Simulation summary

We ran PBEsol on Y6ScGaN8 (space group C2/m) (-3% uniaxial strain along [010]) and found that its cell parameter a is 22.02 Å, its b-axis length is 3.247 Å, its c is 5.920 Å, its ρ_calc is 6.000 g/cc, its average nearest-neighbor distance is 2.303 Å and its shortest bond length from N to its first coordination sphere is 2.185 Å.
We ran PBEsol on PbTiO3 (space group R3m) and found that its cell parameter a is 5.561 Å, its c is 6.897 Å, its ρ_calc is 8.175 g/cc, its average nearest-neighbor distance is 1.996 Å and its shortest interatomic distance involving Pb is 2.508 Å. As measured, PbTiO3 (P4mm) has a density of 7.72 g/cm³ (ceramic).
When Hf2ZrTiSi4 (space group Pm) (under biaxial strain of -1.6% in the (010) plane) is calculated with r2SCAN, the cell parameter a is 5.115 Å, the b-axis length is 3.784 Å, the c is 6.721 Å, the ρ_calc is 7.766 g/cc, the average nearest-neighbor distance is 2.545 Å and the shortest bond length from Si to its first coordination sphere is 2.428 Å.
When NbMo7N8 (space group P3m1) (ε_[0001] = -3%, uniaxial) is calculated with PBE, the cell parameter a is 5.824 Å, the c is 5.515 Å, the ρ_calc is 8.985 g/cc, the average nearest-neighbor distance is 2.150 Å, the shortest bond length from Mo to its first coordination sphere is 2.145 Å and the d_max from Mo to its first coordination shell is 2.205 Å.
When tetragonal zircon BiVO4 (space group I41/amd) (+2.4% biaxial strain in the (001) plane) is calculated with PBE, the cell parameter a is 7.571 Å, the c is 6.388 Å, the ρ_calc is 5.875 g/cc, the average nearest-neighbor distance is 1.860 Å, the shortest bond length from Bi to its first coordination sphere is 2.491 Å and the d_max from Bi to its first coordination shell is 2.495 Å. Experimentally, unstrained BiVO4 (I41/amd) has a = 7.3, c = 6.457 Å (powder). Experimentally, unstrained BiVO4 (dreyerite, I41/amd) has a density of 6.25 g/cm³ (X-ray).
When TaNbO5 (space group I4mm) (at 4 GPa) is calculated with PBE, the cell parameter a is 5.257 Å, the c is 9.451 Å, the ρ_calc is 4.499 g/cc, the average nearest-neighbor distance is 1.898 Å, the shortest bond length from O to its first coordination sphere is 1.874 Å and the d_max from O to its first coordination shell is 1.927 Å.
When TaRuCo2 (space group P4/mmm) is calculated with PBE, the cell parameter a is 3.739 Å, the c is 3.715 Å, the ρ_calc is 12.79 g/cc, the average nearest-neighbor distance is 2.635 Å, the shortest bond length from Ru to its first coordination sphere is 2.635 Å and the d_max from Ru to its first coordination shell is 2.644 Å.
We ran LDA on YScTa2O8 (space group P2) (ε_[100] = -1.5%, uniaxial) and found that its cell parameter a is 4.889 Å, its b-axis length is 5.582 Å, its c is 5.155 Å, its ρ_calc is 7.377 g/cc, its average nearest-neighbor distance is 1.953 Å and its shortest bond length from Y to its first coordination sphere is 2.165 Å.
We ran PBE on orthorhombic nickel monogermanide (at 6 GPa) and found that its cell parameter a is 5.343 Å, its b-axis length is 3.437 Å, its c is 5.744 Å, its ρ_calc is 8.269 g/cc, its average nearest-neighbor distance is 2.333 Å and its shortest bond length from Ni to its first coordination sphere is 2.333 Å. As measured, NiGe (Pnma) has a = 5.381, b = 3.428, c = 5.811 Å (diffraction, on the paper's own axes).
When BaSbBr (space group Fdd2) is calculated with PBEsol, the cell parameter a is 5.148 Å, the b-axis length is 10.22 Å, the c is 17.19 Å, the ρ_calc is 4.979 g/cc and the average nearest-neighbor distance is 3.072 Å.
When In3Ga (space group Cmmm) is calculated with PBEsol, the cell parameter a is 4.550 Å, the b-axis length is 4.918 Å, the c is 8.460 Å, the ρ_calc is 7.265 g/cc, the average nearest-neighbor distance is 3.047 Å and the shortest bond length from In to its first coordination sphere is 2.984 Å.
When Si2CGe (space group P3m1) is calculated with PBEsol, the cell parameter a is 3.409 Å, the c is 5.942 Å, the ρ_calc is 3.909 g/cc, the average nearest-neighbor distance is 2.031 Å, the shortest bond length from Ge to its first coordination sphere is 2.276 Å and the d_max from Ge to its first coordination shell is 2.378 Å.
We ran PBE on SiGeC14 (space group Imm2) (under biaxial strain of +3% in the (001) plane) and found that its cell parameter a is 5.535 Å, its b-axis length is 5.618 Å, its c is 7.682 Å, its ρ_calc is 3.738 g/cc, its average nearest-neighbor distance is 1.618 Å and its shortest bond length from C to its first coordination sphere is 1.545 Å.
When Mg4SnGeSi2N8 (space group P1) is calculated with PBE, the cell parameter a is 5.165 Å, the b-axis length is 5.544 Å, the c is 6.666 Å, the ρ_calc is 3.974 g/cc and the average nearest-neighbor distance is 1.879 Å.
When Ga2AlAsSb2 (space group P3m1) (+1.5% biaxial strain in the (0001) plane) is calculated with PBEsol, the cell parameter a is 4.299 Å, the c is 10.27 Å, the ρ_calc is 4.901 g/cc, the average nearest-neighbor distance is 2.570 Å, the shortest bond length from Sb to its first coordination sphere is 2.636 Å and the d_max from Sb to its first coordination shell is 2.650 Å.
When Pt2GeSi (space group Pmn2_1) (under biaxial strain of -0.5% in the (010) plane) is calculated with PBEsol, the cell parameter a is 3.609 Å, the b-axis length is 5.744 Å, the c is 5.969 Å, the ρ_calc is 13.18 g/cc, the average nearest-neighbor distance is 2.461 Å and the shortest bond length from Pt to its first coordination sphere is 2.422 Å.
When HfZr3S8 (space group P1) (-1.6% uniaxial strain along [100]) is calculated with PBE, the cell parameter a is 6.075 Å, the b-axis length is 6.420 Å, the c is 6.413 Å, the ρ_calc is 4.766 g/cc, the average nearest-neighbor distance is 2.545 Å and the shortest bond length from Zr to its first coordination sphere is 2.498 Å.
When CsKFe4As4 (space group Cmmm) (ε_[100] = -1.5%, uniaxial) is calculated with PBE, the cell parameter a is 5.231 Å, the b-axis length is 15.16 Å, the c is 5.312 Å, the ρ_calc is 5.479 g/cc, the average nearest-neighbor distance is 2.580 Å and the shortest bond length from Fe to its first coordination sphere is 2.342 Å.
We ran PBEsol on InGa3O6 (space group R3) (-1.2% biaxial strain in the (0001) plane) and found that its cell parameter a is 5.074 Å, its c is 13.84 Å, its ρ_calc is 6.781 g/cc, its average nearest-neighbor distance is 1.945 Å, its shortest bond length from Ga to its first coordination sphere is 1.918 Å and its d_max from Ga to its first coordination shell is 2.098 Å.
We ran PBEsol on GeSi3O8 (space group C2/m) (-1% biaxial strain in the (100) plane) and found that its cell parameter a is 8.572 Å, its b-axis length is 5.419 Å, its c is 4.213 Å, its ρ_calc is 4.835 g/cc, its average nearest-neighbor distance is 1.770 Å and its shortest bond length from Ge to its first coordination sphere is 1.850 Å.
We ran PBEsol on CoPt3Ni4Si8 (space group Cm) (ε_[001] = -0.5%, uniaxial) and found that its cell parameter a is 10.52 Å, its b-axis length is 6.848 Å, its c is 5.735 Å, its ρ_calc is 8.870 g/cc, its average nearest-neighbor distance is 2.300 Å and its shortest bond length from Pt to its first coordination sphere is 2.403 Å.
When LaY2ScO6 (space group P3m1) is calculated with PBE, the cell parameter a is 3.693 Å, the c is 11.74 Å, the ρ_calc is 5.478 g/cc and the average nearest-neighbor distance is 2.252 Å.
We ran PBEsol on La3Sc3Tl2C2 (space group P-4m2) (under biaxial strain of -3% in the (001) plane) and found that its cell parameter a is 4.659 Å, its c is 9.998 Å, its ρ_calc is 7.532 g/cc, its average nearest-neighbor distance is 2.528 Å, its shortest bond length from Tl to its first coordination sphere is 3.197 Å and its d_max from Tl to its first coordination shell is 3.649 Å.
When Ni2InSb (space group Pmma) is calculated with PBE, the cell parameter a is 5.114 Å, the b-axis length is 4.002 Å, the c is 6.888 Å, the ρ_calc is 8.339 g/cc and the average nearest-neighbor distance is 2.587 Å.
We ran PBE+D3(BJ) on Hf4S2Se3Te3 (space group P3m1) (ε_[1-100] = +2%, uniaxial) and found that its cell parameter a is 3.797 Å, its c is 24.84 Å, its ρ_calc is 7.574 g/cc, its average nearest-neighbor distance is 2.674 Å, its shortest bond length from Hf to its first coordination sphere is 2.529 Å and its d_max from Hf to its first coordination shell is 2.887 Å.
When ScSnSe2I (space group I-4m2) (ε_[001] = +3%, uniaxial) is calculated with PBE, the cell parameter a is 4.453 Å, the c is 17.46 Å, the ρ_calc is 4.303 g/cc, the average nearest-neighbor distance is 2.799 Å, the shortest bond length from Sc to its first coordination sphere is 2.623 Å and the d_max from Sc to its first coordination shell is 2.623 Å.
We ran PBEsol on alpha-Zn3P2 (space group P42/nmc) and found that its cell parameter a is 7.989 Å, its c is 11.22 Å, its ρ_calc is 4.786 g/cc, its average nearest-neighbor distance is 2.343 Å, its shortest bond length from Zn to its first coordination sphere is 2.316 Å and its d_max from Zn to its first coordination shell is 2.556 Å. Experimentally, it has a = 8.1, c = 11.45 Å (tetragonal) and a density of 4.55 g/cm³ (tetragonal D5_9 type).
When W3MoO12 (space group P4) is calculated with PBEsol, the cell parameter a is 5.224 Å, the c is 7.922 Å, the ρ_calc is 6.448 g/cc and the average nearest-neighbor distance is 1.818 Å.
We ran r2SCAN on Ag3In4 (space group I4/mmm) (ε_[001] = -1.5%, uniaxial) and found that its cell parameter a is 3.379 Å, its c is 26.90 Å, its ρ_calc is 8.466 g/cc, its average nearest-neighbor distance is 3.003 Å, its shortest bond length from In to its first coordination sphere is 2.955 Å and its d_max from In to its first coordination shell is 3.379 Å.
We ran PBE on RhCoAs (space group Pnma) and found that its cell parameter a is 5.952 Å, its b-axis length is 3.787 Å, its c is 7.009 Å, its ρ_calc is 9.954 g/cc, its average nearest-neighbor distance is 2.360 Å and its shortest bond length from As to its first coordination sphere is 2.303 Å. When RhCoAs (Pnma) is measured, a = 5.918, b = 3.746, c = 7.029 Å (diffraction, on the paper's own axes).
When SrPbHfTiO6 (space group I-4) is calculated with PBEsol, the cell parameter a is 5.619 Å, the c is 8.062 Å, the ρ_calc is 8.053 g/cc, the average nearest-neighbor distance is 2.104 Å, the shortest bond length from O to its first coordination sphere is 1.961 Å and the d_max from O to its first coordination shell is 2.064 Å.
When Pb2HfTiO6 (space group Pmm2) is calculated with PBEsol, the cell parameter a is 4.019 Å, the b-axis length is 7.937 Å, the c is 4.195 Å, the ρ_calc is 9.143 g/cc, the average nearest-neighbor distance is 2.039 Å and the shortest interatomic distance involving Pb is 2.479 Å.